With SevenNet-l3i5 (machine-learned potential), we obtain for In<sub>2</sub>AlGaAs<sub>4</sub> (space group No. 6) (ε = +1.5% along [100], all other strain components zero) an E<sub>strained</sub> − E<sub>unstrained</sub> of 1.645 meV/atom and a tension-positive uniaxial stress of 1.319 GPa. Calculations on α-TiNBr with r2SCAN+rVV10 yield a softest optical mode frequency at q = 0 (negative if unstable) of 73.38 cm-1. With PBEsol, we obtain for Sr<sub>2</sub>HfSnO<sub>6</sub> (space group No. 123) a cell volume per atom of 14 A^3/atom. With PBEsol, we obtain for La<sub>4</sub>LiGaO<sub>8</sub> (space group No. 12) a m<sub>e</sub>* of 0.85 m0. With PBE+D3(BJ), we obtain for Hg<sub>4</sub>GaVO<sub>8</sub> (space group No. 22) (+1.8% shear deformation between [001] and [010]) (remark: doubtful: the differences between the cells may be largely numerical noise or rounding) a harmonic average of the effective mass of holes over crystal directions of 3.083 m0. Calculations on Tl<sub>3</sub>AsSe<sub>2</sub>S (space group No. 8) with LDA (remark: doubtful: the gap is so narrow that the bands may be inverted) yield a m<sub>e</sub>* of 0.32 m0. With PBEsol, we obtain for Ru<sub>2</sub>PdNi<sub>2</sub>Si<sub>10</sub> (space group No. 160) a D(E) averaged from about 0.4 eV below to about 0.4 eV above E<sub>F</sub> of 0.311 states/eV per atom. Calculations on In<sub>4</sub>Al<sub>2</sub>P<sub>5</sub>As (space group No. 25) with PBEsol yield a softest optical mode frequency at q = 0 (negative if unstable) of 46.65 cm-1. Calculations on rocksalt GeS with r2SCAN+rVV10 yield an energy relative to the Pnma phase of 93.19 meV/atom. Calculations on wurtzite InN (space group P63mc) (+1% biaxial strain in the (10-10) plane) with GFN1-xTB (tight binding) yield an E<sub>strained</sub> − E<sub>unstrained</sub> of 1.362 meV/atom and an avg. in-plane stress (+ = tension) of 1.248 GPa. Calculations on Ge<sub>2</sub>Bi<sub>2</sub>Te<sub>5</sub> (space group No. 8) with PBEsol (remark: doubtful) yield a theoretical E<sub>g</sub> of 0.3 eV. Experiment gives K3Sb (hexagonal, Na3As type, P63/mmc) a band gap of 1.1 eV (n-type). Calculations on K3Sb (space group P63/mmc) (+1% biaxial strain in the (0001) plane) with PBEsol yield a theoretical direct band gap of 0.413 eV. Calculations on Ba2ZrSnO6 (space group Fm-3m) (+2% biaxial strain in the (001) plane) with PBE yield an avg. in-plane stress (+ = tension) of 5.308 GPa. With r²SCAN, we obtain for W<sub>3</sub>Co<sub>3</sub>Ge<sub>2</sub>Si (space group No. 189) a theoretical E<sub>g</sub> of 0.0 eV. With PBE, we obtain for YScAlN<sub>3</sub> (space group No. 44) (under 4 GPa) a cell volume per atom of 12 A^3/atom. With PBEsol, we obtain for NiAgCu4Al2 (space group R3m) a theoretical E<sub>g</sub> of 0.0 eV. As measured, GaP (zinc blende, F-43m) has a highest zone-centre phonon of 367.3 cm⁻¹ (300 K, Raman scattering). With PBEsol, we obtain for wurtzite GaP (space group P63mc) (remark: without LO-TO splitting) a highest phonon wavenumber at q = 0 (without LO–TO splitting) of 369 cm-1. With LDA, we obtain for HfTi<sub>3</sub>Si<sub>8</sub> (space group No. 38) (-1% (100) biaxial strain) a D(E) averaged from about 0.4 eV below to about 0.4 eV above E<sub>F</sub> of 0.273 states/eV per atom. As measured, SrTiO3 (cubic perovskite, Pm-3m) at ambient pressure has a smallest direct gap of 3.75 eV. With PBE, we obtain for cubic SrTiO<sub>3</sub> (space group No. 221) (under 5 GPa) a theoretical direct band gap of 2.247 eV. Calculations on YScN<sub>2</sub> (space group No. 12) with PET-OMAD-S (machine-learned potential) yield a G<sub>H</sub> of 131.6 GPa and a Hill Young's modulus E<sub>H</sub> of 314.1 GPa. With r2SCAN+rVV10, we obtain for an ultrathin sheet of TaMoTe<sub>4</sub> a D(E) averaged from about 0.2 eV below to about 0.2 eV above E<sub>F</sub> of 0.638 states/eV per atom. With PBE+U, we obtain for BiPFe<sub>2</sub>O<sub>6</sub> (space group No. 160) (magnetic moments reversed on every other (10-11) plane) a net spin moment of 0.0 μB/atom. With r²SCAN, we obtain for Na<sub>4</sub>LiF<sub>5</sub> (space group No. 139) a cell volume per atom of 11 A^3/atom. Experimentally, unstrained Mn3Ge (phase not stated) has a band gap of 0 eV (a metal, no gap). Calculations on Mn3Ge (space group Pm-3n) (-2% uniaxial strain along [001]) with PBEsol yield a theoretical E<sub>g</sub> of 0.0 eV.